Computed values

GaGe2Si4As in R3m (temperature: 300) was studied in r2SCAN, where its c-axis lattice thermal conductivity at 300 K from the Boltzmann transport equation with r2SCAN equals 42.80 W/(m·K).
Within r2SCAN, orthorhombic ScGeSbTe4 in Pnma (temperature: 300) is found to have a c-axis lattice thermal conductivity at 300 K from the Boltzmann transport equation with r2SCAN of 0.82 W/(m·K).
Within r2SCAN, orthorhombic Fr2GeO3 in Cmce (temperature: 300) is found to have a c-axis lattice thermal conductivity at 300 K from the Boltzmann transport equation with r2SCAN of 0.43 W/(m·K).
chalcopyrite beryllium silicon nitride (temperature: 300, grain: 20) was studied in r2SCAN, where its c-axis lattice thermal conductivity at 300 K from the Boltzmann transport equation with r2SCAN equals 204.95 W/(m·K).
Within r2SCAN, Li3Nb3MoRu4Ge4 in Cm (temperature: 300) is found to have a c-axis lattice thermal conductivity at 300 K from the Boltzmann transport equation with r2SCAN of 17.43 W/(m·K) and a r2SCAN isotope effect P = (κ_pure − κ_nat)/κ_nat on the lattice thermal conductivity at 300 K of 8.9 %.
Within r2SCAN+rVV10, monoclinic Ga2Te5 (digallium pentatelluride) in C2/m (temperature: 300) is found to have a c-axis lattice thermal conductivity at 300 K from the Boltzmann transport equation with r2SCAN of 1.18 W/(m·K).
Zn3Sn2P4Te in I-4m2 (temperature: 300) was studied in r2SCAN+rVV10, where its c-axis lattice thermal conductivity at 300 K from the Boltzmann transport equation with r2SCAN equals 11.00 W/(m·K) and its increase in lattice thermal conductivity on isotopic purification at 300 K (dispersion-corrected r2SCAN) equals 10.5 %.
Within r2SCAN, trigonal LiMgAlF6 in P-31c (temperature: 300) is found to have a c-axis lattice thermal conductivity at 300 K from the Boltzmann transport equation with r2SCAN of 7.57 W/(m·K).
Within r2SCAN, rhombohedral YSi8O in R-3m (temperature: 300) is found to have a c-axis lattice thermal conductivity at 300 K from the Boltzmann transport equation with r2SCAN of 13.91 W/(m·K).
Within r2SCAN, 2H-CuAlO2 in P63/mmc (temperature: 300) is found to have a c-axis lattice thermal conductivity at 300 K from the Boltzmann transport equation with r2SCAN of 82.47 W/(m·K). As measured, CuAlO2 (delafossite, R-3m) has a thermal conductivity of 3.5 W/(m K) (298 K).
Within r2SCAN+rVV10, tetragonal InIrS3 in I4_1/amd (temperature: 300) is found to have a c-axis lattice thermal conductivity at 300 K from the Boltzmann transport equation with r2SCAN of 5.95 W/(m·K).
Al4O3(AsO4)2 in R32 (temperature: 300) was studied in r2SCAN+D4, where its c-axis lattice thermal conductivity at 300 K from the Boltzmann transport equation with r2SCAN equals 6.56 W/(m·K).
tetragonal Mg2InSbN4 in I-42m (temperature: 300) was studied in r2SCAN, where its c-axis lattice thermal conductivity at 300 K from the Boltzmann transport equation with r2SCAN equals 46.24 W/(m·K).
orthorhombic TiGe3O8 in Cmmm (temperature: 300) was studied in r2SCAN, where its c-axis lattice thermal conductivity at 300 K from the Boltzmann transport equation with r2SCAN equals 29.27 W/(m·K).
half-Heusler YNiSb (temperature: 300) was studied in r2SCAN, where its c-axis lattice thermal conductivity at 300 K from the Boltzmann transport equation with r2SCAN equals 9.09 W/(m·K). In experiments on YNiSb (F-43m), the thermal conductivity is 2.3 W/(m K) (300 K, lattice part).
monoclinic neodymium dititanate in P2_1 (temperature: 300) was studied in r2SCAN, where its c-axis lattice thermal conductivity at 300 K from the Boltzmann transport equation with r2SCAN equals 1.97 W/(m·K).
HfSnO4 in Cmmm (temperature: 300, grain: 20) was studied in r2SCAN, where its c-axis lattice thermal conductivity at 300 K from the Boltzmann transport equation with r2SCAN equals 46.55 W/(m·K).
tetragonal Rb2MgSnTe4 in I-42m (temperature: 300) was studied in r2SCAN+rVV10, where its c-axis lattice thermal conductivity at 300 K from the Boltzmann transport equation with r2SCAN equals 1.81 W/(m·K).
monoclinic ZnAlP2N5 in Cm (temperature: 300, grain: 20) was studied in r2SCAN, where its c-axis lattice thermal conductivity at 300 K from the Boltzmann transport equation with r2SCAN equals 15.26 W/(m·K).
Within r2SCAN, SnGe4Si5 in I-4 (temperature: 300) is found to have a c-axis lattice thermal conductivity at 300 K from the Boltzmann transport equation with r2SCAN of 32.28 W/(m·K).
Within r2SCAN, orthorhombic La2SnO5 in Pnma (temperature: 300) is found to have a c-axis lattice thermal conductivity at 300 K from the Boltzmann transport equation with r2SCAN of 3.21 W/(m·K).
Within r2SCAN, monoclinic CsAlS2 in C2/c (temperature: 300) is found to have a c-axis lattice thermal conductivity at 300 K from the Boltzmann transport equation with r2SCAN of 6.56 W/(m·K).
Within r2SCAN+rVV10, hexagonal BaAgP in P6_3/mmc (temperature: 300) is found to have a c-axis lattice thermal conductivity at 300 K from the Boltzmann transport equation with r2SCAN of 4.39 W/(m·K).
stetindite (cerium(IV) silicate) (temperature: 300) was studied in r2SCAN, where its c-axis lattice thermal conductivity at 300 K from the Boltzmann transport equation with r2SCAN equals 12.97 W/(m·K).
Within r2SCAN, chalcopyrite zinc germanium nitride (temperature: 300, grain: 20) is found to have a c-axis lattice thermal conductivity at 300 K from the Boltzmann transport equation with r2SCAN of 69.22 W/(m·K).
Within r2SCAN, rhombohedral CsTe2O6 in R-3m (temperature: 300) is found to have a c-axis lattice thermal conductivity at 300 K from the Boltzmann transport equation with r2SCAN of 2.52 W/(m·K).
orthorhombic YAlO3 (yttrium orthoaluminate) in Pnma (temperature: 300, grain: 20) was studied in r2SCAN, where its c-axis lattice thermal conductivity at 300 K from the Boltzmann transport equation with r2SCAN equals 11.76 W/(m·K). In the lab, it shows a thermal conductivity of 11 W/(m K) (orthorhombic).
orthorhombic BiIrSe3 in Pnma (temperature: 300) was studied in r2SCAN+rVV10, where its c-axis lattice thermal conductivity at 300 K from the Boltzmann transport equation with r2SCAN equals 1.93 W/(m·K).
rhombohedral Ba6Cu3Sn3SbSe16 in R3c (temperature: 300) was studied in r2SCAN, where its c-axis lattice thermal conductivity at 300 K from the Boltzmann transport equation with r2SCAN equals 0.71 W/(m·K).
Within r2SCAN+rVV10, BP in R3m (temperature: 300) is found to have a c-axis lattice thermal conductivity at 300 K from the Boltzmann transport equation with r2SCAN of 325.78 W/(m·K). Measurements on BP (zincblende, F-43m) find a thermal conductivity of 4.6 W/(cm K).
3R-tungsten disulphide in R3m (temperature: 300) was studied in r2SCAN+rVV10, where its c-axis lattice thermal conductivity at 300 K from the Boltzmann transport equation with r2SCAN equals 2.64 W/(m·K) and its increase in lattice thermal conductivity on isotopic purification at 300 K (dispersion-corrected r2SCAN) equals 35.7 %. Measurements on WS2 (P63/mmc) find a thermal conductivity of 2.9 W/(m K) (along c, 295 K, frequency-domain thermoreflectance).
Within r2SCAN+rVV10, GaSi2Se in P-3m1 (temperature: 300) is found to have a c-axis lattice thermal conductivity at 300 K from the Boltzmann transport equation with r2SCAN of 0.96 W/(m·K).